Computed values

Within DFT-r2SCAN, LaPd2Al2 [I4/mmm] is found to have an average volume per atom of 20.0 Å^3/atom.

Within DFT-r2SCAN, Ca5Ga6As2 [R-3m] is found to have an average volume per atom of 22.6 Å^3/atom.

Within r²SCAN+rVV10, CaCsF2H [#123] is found to have an average volume per atom of 18.3 Å^3/atom.

Experimentally, MgSiO3 (Pbca) has a volume of 10.41 Å³/atom (diffraction). MgSiO3 [R3c] was studied in DFT-r2SCAN, where its average volume per atom equals 8.4 Å^3/atom.

Within DFT-PBEsol, C2TeTh3 [#164] is found to have an average volume per atom of 22.3 Å^3/atom.

Ge2Pd2Yb [#139] was studied in DFT-r2SCAN, where its average volume per atom equals 18.4 Å^3/atom.

Cl3GaLa3 [#221] was studied in r²SCAN+rVV10, where its average volume per atom equals 30.1 Å^3/atom.

SrMg4P [Cmcm] was studied in DFT-r2SCAN, where its average volume per atom equals 23.3 Å^3/atom.

Within DFT-r2SCAN, Rh2Si2TaW [#11] is found to have an average volume per atom of 14.2 Å^3/atom.

Measurements on HgBr2 (Cmc21) find a volume of 32.73 Å³/atom (diffraction). Within r²SCAN+D4, HgBr2 [R-3m] is found to have an average volume per atom of 30.1 Å^3/atom.

Within r²SCAN+rVV10, Cl6PaRb [#148] is found to have an average volume per atom of 29.5 Å^3/atom.

Within DFT-r2SCAN, MgMo2N3 [R-3m] is found to have an average volume per atom of 9.8 Å^3/atom.